{"formula": "AlGaIn2O6", "sg": "Cm", "xc": "r²SCAN+D4", "remark": "doubtful", "hole mass (harmonic mean over directions) [m_e]": 1.017}
{"formula": "Pt2Si3", "sg": "P6_3/mmc", "case": "(0001) facet, 12.0-Å-thick slab", "xc": "DFT-PBEsol", "density of states within about 0.2 eV of the Fermi level [states/eV per atom]": 0.301}
{"formula": "AlFeLa2O6", "sg": "R-3", "xc": "MACE-MPA-0 (machine-learned potential)", "remark": "not the ground state", "elastic constant C44 [GPa]": 73.81}
{"formula": "heptascandium decachloride", "sg": "C2/m", "case": "neutral H interstitial, cell size N_atoms = 51", "xc": "DFT-PBEsol", "largest shift of a host atom [Å]": 0.064}
{"formula": "SnMn3", "sg": "P6_3/mmc", "case": "(0001) facet, 8.5-Å-thick slab", "xc": "DFT-PBEsol", "density of states within about 0.2 eV of the Fermi level [states/eV per atom]": 1.130, "spin polarisation near the Fermi level [%]": -3.87, "largest spin moment on one atom [μB]": 2.619}
{"formula": "AlInO3", "sg": "C2/m", "case": "(100) facet, 18.9-Å-thick slab", "xc": "DFT-PBEsol", "surface energy [J/m²]": 0.5}
{"formula": "RuCo", "sg": "P2/m", "case": "(001) surface, 6.4 Å film", "xc": "DFT-PBE", "mean distance to the nearest neighbour [Å]": 2.518, "distance between the film's outermost nuclei [Å]": 4.209, "shortest distance between two atoms [Å]": 2.506}
{"formula": "alpha-alane (aluminum trihydride)", "case": "(11-20) facet, 8.8-Å-thick slab", "xc": "DFT-HSE06", "electron affinity [eV]": 4.0}
{"formula": "AlGa2As2Sb", "sg": "P1", "xc": "AM05", "mean electron mass [electron masses]": 0.04}
{"formula": "wurtzite InAs", "sg": "P63mc", "case": "(10-10) surface, 3.7 Å film", "xc": "DFT-PBEsol", "electron affinity [eV]": 3.7, "lab value": "InAs (F-43m): electron affinity = 4.9 eV"}
{"formula": "Ga2CO", "sg": "P3m1", "case": "(11-20) surface, 5.0 Å film", "xc": "DFT-PBE", "surface energy [J/m²]": 1.2}
{"formula": "ZrSSe", "sg": "R3m", "case": "two-dimensional structure, 2 monolayers", "xc": "PBE+D3(BJ)", "mean distance to the nearest neighbour [Å]": 2.618, "height between the outermost atoms [Å]": 9.449, "mean spacing of the layers [Å]": 6.186}
{"formula": "RuNi3Si8", "sg": "Pm-3m", "xc": "RPBE", "volume [Å³ per atom]": 14}
{"formula": "chalcopyrite silver gallium disulfide", "sg": "I-42d", "case": "(110) facet, 10.0-Å-thick slab", "xc": "DFT-PBEsol", "ionization potential [eV]": 6.0}
{"formula": "Zn5S3SeTe", "sg": "Imm2", "xc": "DFT-HSE06", "calculated smallest direct gap [eV]": 2.258}
{"formula": "PdPt3Si4", "sg": "Pm", "case": "neutral Pd-on-Si antisite (site 3 of 4), relative to the pure elements, supercell of 32 atoms", "xc": "MACE-MPA-0 (machine-learned potential)", "defect formation energy [eV]": 0.6}
{"formula": "AlIn2N3", "sg": "P3m1", "case": "Hg substitutional on Al, 1-in-4 replacement", "xc": "DFT-PBE", "net spin moment of the cell [μB]": 0.982, "largest spin moment on one atom [μB]": 0.139}
{"formula": "Al6PSb5", "sg": "Pm", "xc": "PET-OMat-S (machine-learned potential)", "energy of formation [eV per atom]": -0.2}
{"formula": "GaSbP6", "sg": "R3m", "case": "(11-20) surface, 10.9 Å film", "xc": "DFT-r2SCAN", "density of states within about 0.2 eV of the Fermi level [states/eV per atom]": 0.163}
{"formula": "Be2RbBO3F2", "sg": "R32", "case": "neutral F monovacancy, relative to the pure elements, supercell of 36 atoms", "xc": "DFT-PBE", "defect formation energy [eV]": 6.7}
{"formula": "CaCuP", "sg": "P63/mmc", "case": "neutral Cu-on-P antisite, 24-atom cell", "xc": "WC", "density of states within about 0.4 eV of the Fermi level [states/eV per atom]": 0.241}
{"formula": "SnGe2SiO8", "sg": "Cmm2", "case": "neutral O vacancy (next to 2 Ge and 1 Si), 24-atom cell, from the pure elements", "xc": "MACE-MPA-0 (machine-learned potential)", "defect formation energy [eV]": 4.3}
{"formula": "Pd5Ni", "sg": "P-3m1", "case": "Au substituting for Pd (site 1 of 3), 1 in 20", "xc": "PET-OMat-S (machine-learned potential)", "substitution energy [eV]": -0.2}
{"formula": "AlGa4Sb5", "sg": "Imm2", "case": "Ge substitutional on Ga (site 1 of 2), 12.5% Ge-doped", "xc": "DFT (LDA)", "calculated gap between filled and empty levels [eV]": 0.000}
{"formula": "Sn2Sb2Se5", "sg": "Cm", "xc": "DFT-PBEsol", "lattice constant a [Å]": 12.98, "lattice constant b [Å]": 5.822, "lattice constant c [Å]": 9.193, "density [g/cm³]": 5.898, "mean distance to the nearest neighbour [Å]": 2.775, "mean distance from Sb to its 6 nearest neighbours [Å]": 2.881}
{"formula": "hafnium(IV) oxide", "sg": "Pca2_1", "case": "Cu substitutional on Hf, 1-in-8 replacement", "xc": "DFT-PBEsol", "net spin moment of the cell [μB]": 1, "largest spin moment on one atom [μB]": 0.298}
{"formula": "GaBAl10N12", "sg": "P1", "xc": "DFT-r2SCAN", "remark": "doubtful: it includes the strain energy of another functional's geometry", "energy of formation [eV per atom]": -1.5}
{"formula": "Si3GeSn2", "sg": "I-4m2", "case": "(100) facet, 6.2-Å-thick slab passivated with hydrogen", "xc": "DFT-PBEsol", "distance between the film's outermost nuclei other than H [Å]": 4.173, "shortest distance between two atoms other than H [Å]": 2.387}
{"formula": "Ga2FeF9", "sg": "P-3m1", "xc": "DFT-PBE", "remark": "doubtful", "mean electron mass [electron masses]": 6.83}
{"formula": "boron nitride", "case": "Ge substitutional on B in a sheet, 1-in-16 replacement", "xc": "DFT-PBE", "net spin moment of the cell [μB]": 1, "largest spin moment on one atom [μB]": 0.301}
{"formula": "Ga4Se3S", "sg": "Cm", "case": "two-dimensional structure, 2 monolayers", "xc": "HSE06@PBE", "calculated smallest direct gap [eV]": 2.518}
{"formula": "NbTaNa2O6", "sg": "R3", "case": "Mn substitutional on Na (site 2 of 2), 1-in-6 replacement", "xc": "DFT-PBE", "lattice constant a [Å]": 5.504, "lattice constant c [Å]": 13.83, "mean distance from the doped site to its 6 nearest neighbours [Å]": 2.302, "change in volume per atom [%]": -1.416}